{"compound": "copper(II) sulfide", "space_group": "No. 131", "system": "+3% strain applied along the [110] axis", "method": "DFT (PBEsol)", "mean atomic volume [Å³ per atom]": 17.6, "measured": "unstrained CuS (P63/mmc): volume = 17.04 Å³/atom (diffraction)"}
{"compound": "BiTi₂LaO₆", "space_group": "No. 155", "system": "-0.8% isotropic strain within the (0001) plane", "method": "DFT (r2SCAN)", "mean atomic volume [Å³ per atom]": 12.2}
{"compound": "rock-salt zinc oxide", "system": "-1% isotropic strain within the (110) plane", "method": "DFT (PBE)", "mean atomic volume [Å³ per atom]": 10.1, "measured": "unstrained ZnO (P63mc): volume = 11.80 Å³/atom (diffraction)"}
{"compound": "ordered Si₀.₃₇₅Ge₀.₆₂₅", "space_group": "No. 8", "method": "DFT (PBEsol)", "mean atomic volume [Å³ per atom]": 21.8}
{"compound": "ZrFeO₃", "space_group": "No. 148", "method": "SevenNet-0 (machine-learned potential)", "remark": "not the ground state", "mean atomic volume [Å³ per atom]": 12.5}
{"compound": "Pd₃CoFe₃", "space_group": "No. 8", "method": "PET-OMat-S (machine-learned potential)", "mean atomic volume [Å³ per atom]": 13.4}
{"compound": "HfZr2N3", "space_group": "P-3m1", "method": "TPSS", "mean atomic volume [Å³ per atom]": 11.9}
{"compound": "niobium", "space_group": "No. 229", "method": "DFT (LDA)", "mean atomic volume [Å³ per atom]": 17.1, "measured": "volume = 18.07 Å³/atom (diffraction)"}
{"compound": "ordered RuZr₀.₅Ti₀.₅N₂", "space_group": "No. 65", "system": "P = 2 GPa", "method": "SevenNet-l3i5 (machine-learned potential)", "mean atomic volume [Å³ per atom]": 10.4}
{"compound": "2H-Si₀.₅Ge₀.₅", "system": "+0.8% isotropic strain within the (101̄0) plane", "method": "GFN1-xTB (tight binding)", "mean atomic volume [Å³ per atom]": 23.4}
{"compound": "chromium niobate", "space_group": "No. 109", "method": "PET-OMat-S (machine-learned potential)", "mean atomic volume [Å³ per atom]": 11.4}
{"compound": "AlNaHg₂As₂", "space_group": "No. 72", "method": "PBE+D3", "mean atomic volume [Å³ per atom]": 24.3}
{"compound": "ordered Hf₀.₅Ti₀.₅WO₄", "space_group": "No. 35", "system": "+1.5% isotropic strain within the (001) plane", "method": "PET-OMAD-S (machine-learned potential)", "mean atomic volume [Å³ per atom]": 11.5}
{"compound": "B₂NSb", "space_group": "No. 160", "method": "WC", "mean atomic volume [Å³ per atom]": 11.9}
{"compound": "As₃InO₄Se₂", "space_group": "No. 38", "method": "DFT (PBEsol)", "mean atomic volume [Å³ per atom]": 14.7}
{"compound": "B₂NAs", "space_group": "No. 115", "system": "+0.5% isotropic strain within the (110) plane", "method": "DFT (PBEsol)", "mean atomic volume [Å³ per atom]": 9.5}
{"compound": "Ni₄YB", "space_group": "No. 191", "system": "+1.2% isotropic strain within the (101̄0) plane", "method": "DFT (LDA)", "mean atomic volume [Å³ per atom]": 11.7}
{"compound": "rock-salt titanium nitride", "method": "DFT (PBE)", "mean atomic volume [Å³ per atom]": 9.6, "measured": "volume = 9.51 Å³/atom (diffraction)"}
{"compound": "Ga2AlAs3", "space_group": "I-4m2", "system": "+2% biaxial strain in the (001) plane", "method": "DFT (PBE)", "mean atomic volume [Å³ per atom]": 24.2}
{"compound": "Cu₆PtRh", "space_group": "No. 187", "method": "DFT (PBEsol)", "mean atomic volume [Å³ per atom]": 12.2}
{"compound": "Hg", "space_group": "P63/mmc", "method": "DFT (PBEsol)", "mean atomic volume [Å³ per atom]": 23.7, "measured": "Hg (P21/c): volume = 45.13 Å³/atom (diffraction)"}
{"compound": "Cd2Zn2S3Se", "space_group": "P3m1", "system": "+1.2% uniaxial strain along [1-100]", "method": "PBE+D3(BJ)", "mean atomic volume [Å³ per atom]": 22.8}
{"compound": "Al2PAs", "space_group": "R3m", "method": "SevenNet-l3i5 (machine-learned potential)", "mean atomic volume [Å³ per atom]": 22.0}
{"compound": "strontium iron niobate", "space_group": "No. 123", "method": "DFT (r2SCAN)", "mean atomic volume [Å³ per atom]": 12.7}
{"compound": "Sc3InN4", "space_group": "C2/m", "method": "DFT (LDA)", "mean atomic volume [Å³ per atom]": 11.3}
{"compound": "rock-salt hafnium carbide", "space_group": "No. 225", "system": "+2% isotropic strain within the (001) plane", "method": "RPBE", "mean atomic volume [Å³ per atom]": 13.2}
{"compound": "Fe₃Mn", "space_group": "No. 25", "system": "-0.8% isotropic strain within the (010) plane", "method": "MEAM (force field)", "mean atomic volume [Å³ per atom]": 11.8}
{"compound": "SnCo₃Nb₃GeSi₂", "space_group": "No. 6", "system": "+1% strain applied along the [100] axis", "method": "DFT (r2SCAN)", "mean atomic volume [Å³ per atom]": 15.5}
{"compound": "ordered W₀.₅Mo₀.₅", "space_group": "No. 65", "method": "DFT (LDA)", "mean atomic volume [Å³ per atom]": 15.3}
{"compound": "MgAgZnPb", "space_group": "F-43m", "method": "SevenNet-l3i5 (machine-learned potential)", "mean atomic volume [Å³ per atom]": 22.0}
{"compound": "AgInSi₂O₆", "space_group": "No. 121", "method": "SevenNet-l3i5+D3(BJ) (machine-learned potential)", "mean atomic volume [Å³ per atom]": 9.2}
{"compound": "SnInCu", "space_group": "No. 107", "system": "P = 3 GPa", "method": "PET-OMat-S (machine-learned potential)", "mean atomic volume [Å³ per atom]": 20.3}